Simulation summary

As measured, NaNbO3 (Pbcm) has a volume of 11.92 Å³/atom (diffraction).
Task: estimate the PBEsol result for sodium niobium oxide in No. 38.
Answer: atomic volume 12 Å³ per atom